Computed values

Q: What does PBEsol give for Au5Pt6Zn [P-6m2, hexagonal] (+1.6% biaxial strain in (10-10), no Poisson relaxation)?
A: The N(E) within ~0.4 eV of EF is 0.553 states/eV per atom, the total energy per atom referenced to zero strain is 11.34 meV/atom and the average in-plane stress (σxx + σyy)/2 (tensile > 0) is 6.959 GPa.

Task: estimate the PBE result for NiSi2Ti [P4/mmm, tetragonal] (+1.5% biaxial strain in (110), no Poisson relaxation).
Answer: N(E) within ~0.2 eV of EF 0.500 states/eV per atom and average electron speed at the Fermi level 4.033 10⁵ m/s

Task: estimate the PBE result for α-GeTe.
Answer: single-crystal elastic constant C33 35.96 GPa, single-crystal elastic constant C44 26.00 GPa, Hill-averaged Poisson ratio 0.208, longitudinal sound velocity vl (polycrystalline) 3.329 km s⁻¹, S-wave velocity of the polycrystalline material 2.021 km s⁻¹ and Debye temperature from elastic wave velocities 217.8 K
When GeTe (R3m) is measured, the Poisson's ratio is 0.25 (rhombohedral, ceramic, 300 K, derived from ultrasonic sound velocities), the longitudinal speed of sound is 3.384 km/s (rhombohedral, ceramic, 300 K, ultrasonic flaw detector), the transverse speed of sound is 1.74 km/s (polycrystal, 300 K, resonant ultrasound) and the Debye temperature is 166 K (calorimetric, low-temperature limit).

Q: What does PBEsol give for In2PAs [P3m1] (+3% biaxial strain in the (0001) plane, other dimensions held)?
A: The lowest q = 0 optical phonon frequency ν_opt (minus sign if imaginary) is 29.87 cm-1.

Q: What does PBEsol give for Ge4SeSn3Te6 [Cm, monoclinic]?
A: The calculated smallest direct gap is 0.233 eV.

Task: estimate the PBE result for GeO4Si [C2221, orthorhombic] (-1% uniaxial strain parallel to [001]).
Answer: calculated smallest direct gap 4.175 eV

Q: What does PBE give for Sb [Pm-3m, cubic] (at 1 gigapascals)?
A: The unit-cell parameter a is 3.093 Å, the density is 6.833 g/cm³, the nearest-neighbor distance averaged over all atoms is 3.093 Å, the shortest center-to-vertex distance in the Sb coordination polyhedron is 3.093 Å, the longest Sb bond length in the first coordination shell is 3.093 Å and the (V − V0)/V0 is -1.795 %.
Measurements on Sb (Pm-3m) at ambient pressure find a = 3.16 Å (diffraction). Measurements on Sb (grey, R-3m) at ambient pressure find a density of 6.69 g/cm³.

Q: What does PBEsol give for KLiNb2O6 [R3, rhombohedral]?
A: The hole effective mass (harmonic mean over directions) is 1.658 m_e.

Task: estimate the PBEsol result for BaHfO6SrZr [P42/mmc, tetragonal].
Answer: calculated bandgap energy 3.4 eV

Q: What does PBE give for MgCu2ZnO4 [Pmmm]?
A: The volume per atom is 10 A^3/atom.

Task: estimate the RPBE result for NaVSe2 [R-3m].
Answer: N(E) within ~0.2 eV of EF 1.084 states/eV per atom, average electron speed at the Fermi level 0.904 10⁵ m/s, electron spin polarization in an energy window around EF 100 % and largest atomic spin magnetic moment 1.870 μB

Task: estimate the WC result for AgAlPtRu2 [I4mm, tetragonal] (+1.5% uniaxial strain parallel to [110]).
Answer: N(E) within ~0.2 eV of EF 1.148 states/eV per atom and uniaxial tensile stress (negative in compression) 2.397 GPa

Q: What does r²SCAN+SOC give for BiKO2 [R-3m, rhombohedral]?
A: The hole effective mass (harmonic mean over directions) is 2.435 m_e.

Q: What does PBE+D3 give for Sn3N4 [P31c] (remark: doubtful)?
A: The hole effective mass (harmonic mean over directions) is 1.501 m_e.

Q: What does PBEsol give for O6P2Zn [Cc, monoclinic] (under uniaxial strain of +2% in the [100] direction, other dimensions fixed)?
A: The calculated smallest direct gap is 4.787 eV.

Q: What does PET-OMat-S (machine-learned potential) give for Fe4Co [Fmmm] (-1.5% uniaxial strain along [100])?
A: The volume per atom is 11 A^3/atom.